{"compound": "N2WZn", "space_group": "P6_3mc", "system": "substitutional vanadium on the W site, 1 in every 8 substituted", "method": "PET-OMat-S (machine-learned potential)", "substitution energy [eV]": -0.4}
{"compound": "Co3Ni2Pd (11-20)", "space_group": "P-6m2", "system": "3.8 Å thick film", "method": "PBEsol", "net moment [μB per atom]": 1.3}
{"compound": "Br4Cl2IrK2 (001)", "space_group": "C2/m", "system": "17.5 Å thick film", "method": "HSE06", "remark": "doubtful", "electron affinity [eV]": 5.7}
{"compound": "AlC3Zr4", "space_group": "P6_3/mmc", "system": "Zr_i (q = 0) defect, 48-atom simulation cell", "method": "HSE06", "density of states within about 0.4 eV of the Fermi level [states/eV per atom]": 0.180}
{"compound": "MgMnZn6", "space_group": "Amm2", "system": "(010) surface, 12.4 Å film", "method": "PBEsol", "surface energy [J/m²]": 1.0}
{"compound": "Co10LaZr", "space_group": "Pmmm", "system": "Va_Co (q = 0) defect (site 1 of 5), 24-site supercell, all Δμ = 0 relative to the elemental phases", "method": "PBEsol", "defect formation energy [eV]": 1.6}
{"compound": "CdCl2F2Rb2", "space_group": "I4/mmm", "method": "r2SCAN", "mean electron mass [electron masses]": 0.49}
{"compound": "Rh2Si", "space_group": "Pnma", "method": "r2SCAN", "volume [Å³ per atom]": 13}
{"compound": "BrF6K (11-20)", "space_group": "R-3m", "system": "11.5 Å thick film", "method": "optPBE-vdW", "ionization potential [eV]": 8.4}
{"compound": "TaCo4Al5", "space_group": "P4/mmm", "system": "(110) surface, 8.0 Å film", "method": "PBEsol", "work function [eV]": 4.7}
{"compound": "Fe4Si2Y", "space_group": "P4_2/mnm", "method": "PET-OMat-S (machine-learned potential)", "energy of formation [eV per atom]": -0.5}
{"compound": "HfTi7C2N2", "space_group": "Pmm2", "system": "F substituting for N (next to 2 Hf and 4 Ti), 1 in 6", "method": "HSE06", "density of states within about 0.4 eV of the Fermi level [states/eV per atom]": 0.390}
{"compound": "cubic double perovskite AlO6Sr2Ta", "method": "HSE06", "calculated widest gap near the Fermi level [eV]": 5.250, "calculated gap between filled and empty levels [eV]": 5.250}
{"compound": "Ge2La2Pd", "space_group": "C2/m", "method": "PBEsol", "calculated band gap [eV]": 0.0}
{"compound": "Hf5MnRh4", "space_group": "P4/mmm", "method": "MACE-MPA-0 (machine-learned potential)", "bulk modulus [GPa]": 161}
{"compound": "AlCo3Sc2", "space_group": "P6_3/mmc", "method": "PBEsol", "density of states within about 0.4 eV of the Fermi level [states/eV per atom]": 1.178, "shear modulus (Hill average) [GPa]": 57.86, "Young's modulus (Hill average) [GPa]": 153.8, "elastic constant C11 [GPa]": 262.2, "elastic constant C12 [GPa]": 90.31, "elastic constant C13 [GPa]": 100.0}
{"compound": "Ca2Nb2O7", "space_group": "C2/m", "system": "(110) surface, 16.4 Å film", "method": "r2SCAN+rVV10", "ionization potential [eV]": 7.0}
{"compound": "Co2Y2Zn", "space_group": "P4/mbm", "system": "Y_Zn (q = 0) defect, 30-atom simulation cell", "method": "PBEsol", "mean outward shift of the defect site's first shell of neighbours [Å]": 0.134, "largest shift of a host atom [Å]": 0.146}
{"compound": "P2PrRu2", "space_group": "I4/mmm", "system": "Y_Pr defect, 1 in every 5 substituted", "method": "HSE06", "density of states within about 0.4 eV of the Fermi level [states/eV per atom]": 0.277, "spin polarisation near the Fermi level [%]": 2.87, "net spin moment of the cell [μB]": 8.243, "largest spin moment on one atom [μB]": 2.005}
{"compound": "Ge2Pd2U (100)", "space_group": "I4/mmm", "system": "6.1 Å thick film", "method": "PBEsol", "remark": "not the ground state", "work function [eV]": 4.2}
{"compound": "wurtzite-derived Mg2N3P", "system": "Sb_Mg defect, 1 in every 16 substituted", "method": "r2SCAN+rVV10", "net spin moment of the cell [μB]": 1, "largest spin moment on one atom [μB]": 0.171}
{"compound": "CaO4Rh3", "space_group": "Pm-3n", "system": "N_O defect, 1 in every 16 substituted", "method": "r2SCAN", "substitution energy [eV]": 2.2}
{"compound": "CdHgSeTe3Zn2", "space_group": "Pm", "method": "PBEsol", "remark": "doubtful: the gap is so narrow that the bands may be inverted", "hole mass (harmonic mean over directions) [m_e]": 0.095}
{"compound": "γ′-AlNi3", "experiment": "a = 3.57 Å (property table)", "method": "PBEsol", "lattice constant a [Å]": 3.519}
{"compound": "GaIrZr4 (100)", "space_group": "I422", "system": "9.9 Å thick film", "method": "r2SCAN-L", "work function [eV]": 3.3}
{"compound": "CuIn2Sb2", "space_group": "P21/c", "system": "(001) surface, 11.2 Å film", "method": "HISS+SOC", "density of states within about 0.2 eV of the Fermi level [states/eV per atom]": 0.274}
{"compound": "O6RhScSr3", "space_group": "R-3c", "system": "Na_Sr defect, 1 in every 12 substituted", "method": "PBEsol", "remark": "doubtful: the moment doesn't fit the electron count, so bands are partly filled on this k-mesh", "net spin moment of the cell [μB]": 0.867, "largest spin moment on one atom [μB]": 0.125}
{"compound": "Sn3Ge4Si5", "space_group": "Cm", "method": "rMS-RPBEl", "density of states within about 0.4 eV of the Fermi level [states/eV per atom]": 0.082}
{"compound": "SrMg2WN4", "space_group": "Pmn21", "system": "neutral N vacancy (3-fold site), 32-atom cell", "method": "r2SCAN", "mean outward shift of the defect site's first shell of neighbours [Å]": 0.009, "largest shift of a host atom [Å]": 0.159}
{"compound": "Nb4W3", "system": "(0001) film, thickness ≈ 13 Å, indexed as {111} in the underlying cubic cell, Mo substituted for the outermost W", "method": "HSE06", "work function [eV]": 4.1}
{"compound": "AlCu2InTe4", "space_group": "I-4", "method": "PET-OMat-S (machine-learned potential)", "volume [Å³ per atom]": 30}
{"compound": "AsIn3P2 (100)", "space_group": "Pmn2_1", "system": "6.3 Å thick film", "method": "HSE06", "ionization potential [eV]": 5.5}